| crystal | space group | case | method | remark | result | observed |
|---|---|---|---|---|---|---|
| alpha-PbO2-type SnO2 | - | - | DFT-LDA | - | calculated largest Eg near the Fermi energy 1.393 eV; calculated electronic gap between occupied and empty levels 1.393 eV | SnO2 (Pbcn): band gap = 3.74 eV (film, optical transmission) |
| BaMgF4 (010) surface | Cmcm | 7.2 Å film | r2SCAN+SOC | - | ionization energy 8.69 eV | - |
| Al2Ga3P2As3 | Cm | - | GFN1-xTB (tight binding) | - | volume per atom 22.6 Å^3/atom | - |
| TaV3O10 | P-4m2 | point defect N_O (next to 1 V), 10% N | r2SCAN+D3(BJ) | - | total magnetic moment per cell 1 μB; largest on-site spin moment 0.579 μB | - |
| Mo2C (110) surface | Pbcn | 3.7 Å film | r2SCAN+SOC | doubtful: it includes the strain energy of another functional's geometry | E_surf 2.98 J/m2 | - |
| Zr2RuGa3 | P63/mmc | (10-10) surface, 9.0 Å film | HSE06 hybrid DFT | - | calculated band gap 0.00 eV | - |
| Co3Zn2Ge2 (0001) surface | R-3m | 19.3 Å film | HSE06 hybrid DFT | - | DOS within ~0.2 eV of EF 0.335 states/eV per atom | - |
| ScPd9Ag2 | P4/mmm | point defect v_Ag⁰, 24-atom cell, from the pure elements | PET-OMat-S (machine-learned potential) | - | formation enthalpy 1.37 eV | - |
| BaSrIrGa | R3m | - | DFT (PBEsol) | without LO-TO splitting | highest-frequency Γ mode without LO–TO splitting 209 cm^-1 | - |
| MnAu8Cu2 (001) surface | C2/m | 12.1 Å film | HSE06 hybrid DFT | - | E_vac − EF 4.54 eV | - |
| Ta2AuAl (110) surface | P4mm | 6.0 Å film | EAM (force field) | - | E_surf 1.37 J/m2 | - |
| LaAu2ZnAl2 | C2/m | point defect Cd_Au, 1 in 8 | DFT (PBEsol) | - | DOS within ~0.4 eV of EF 0.466 states/eV per atom | - |